With r2SCAN, we obtain for ScZn2Te3F [P-6m2] an E_f of -1.2 eV/atom.
With PBE, we obtain for Ti3Hf2C2N3 [I4/mmm] (+0.8% biaxial strain in the (001) plane) an out-of-plane strain ε⊥ for the (001) orientation of -0.319 %.
Calculations on ordered In0.75Ga0.25N [P3m1] (-0.8% [0001] uniaxial strain) with HSE06 yield a calculated band gap of 0.9 eV.
With SevenNet-l3i5 (machine-learned potential), we obtain for BaNCSCl [P21/m] an atomic volume of 25 Å³ per atom. Experiment gives it a volume of 23.32 Å³/atom (diffraction).
Calculations on ordered In0.75Al0.25N [Cm] with PET-OMAD-S (machine-learned potential) yield an atomic volume of 14 Å³ per atom.
Calculations on Sb2O5 [P21/c] with HSE06@PBE yield a calculated minimum vertical band gap of 1.889 eV.
Calculations on KPb2PCl2 [P-6m2] with PBE yield an electron effective mass m* of 0.59 mₑ.
With PBE, we obtain for tetragonal PbTiO3 (biaxially strained by -2% in the (110) plane) an energy difference ΔE with respect to the unstrained lattice of 6.233 meV/atom and an average in-plane normal stress (+ tensile, − compressive) of -3.494 GPa.